Simulation summary

We ran r2SCAN on Sr3Ca3CoCu2Al3 (Cm) (at 0.5 GPa) and found that its cell volume per atom is 30.2 A^3/atom.
We ran BEEF-vdW on HfRu2Ga (Immm) and found that its cell volume per atom is 15.5 A^3/atom.
We ran r2SCAN on Ca1 Cl2 Cs2 I2 (I4/mmm, #139) and found that its cell volume per atom is 41.2 A^3/atom.
When Mg3 O4 V1 (P2/c, #13) ((100) plane strained biaxially by -1.2%) is calculated with PET-OMat-S (machine-learned potential), the cell volume per atom is 9.8 A^3/atom.
When Pb1 Sn1 Te2 (R3m, #160) (uniaxial strain ε = +1.2% along [1-100]) is calculated with HISS, the cell volume per atom is 35.1 A^3/atom.
We ran PBEsol+D3(BJ)-ATM on Cs2 H6 In1 Na1 (Fm-3m, #225) (at 4.5 GPa) and found that its cell volume per atom is 14.0 A^3/atom.
We ran r2SCAN on Ni2 Sc3 Zn1 (P4/mmm, #123) and found that its cell volume per atom is 16.5 A^3/atom.
When Al1 K1 S2 (P-4m2, #115) is calculated with GAM, the cell volume per atom is 26.4 A^3/atom.
When AgInGa4Te2S2Se4 (P2) is calculated with r2SCAN+D4, the cell volume per atom is 26.0 A^3/atom.
We ran PET-MAD-S 1.6+D3(BJ) (machine-learned potential) on ordered Mg0.5Zn0.5O (R3m, #160) (at 2.5 GPa) and found that its cell volume per atom is 11.5 A^3/atom.
When Ag1 Nb3 O8 (C2/c, #15) is calculated with MACE-MPA-0 (machine-learned potential), the cell volume per atom is 13.1 A^3/atom. Measurements on Ag1 Nb3 O8 (Ibam) find a volume of 11.16 Å³/atom (diffraction).
When Cs2Na2PoTe (Imma) is calculated with PBEsol, the cell volume per atom is 40.4 A^3/atom.
When C2 Ga1 Ge1 V4 (P-6m2, #187) is calculated with PBEsol, the cell volume per atom is 11.5 A^3/atom.
When Co3 Mo1 Ru3 Ti1 (P4mm, #99) is calculated with r2SCAN, the cell volume per atom is 12.7 A^3/atom.
When Hf2IrNi3 (R-3m) is calculated with PET-OMat-S (machine-learned potential), the cell volume per atom is 14.5 A^3/atom.
When TaNbRu (Fmm2) is calculated with r2SCAN, the cell volume per atom is 16.5 A^3/atom.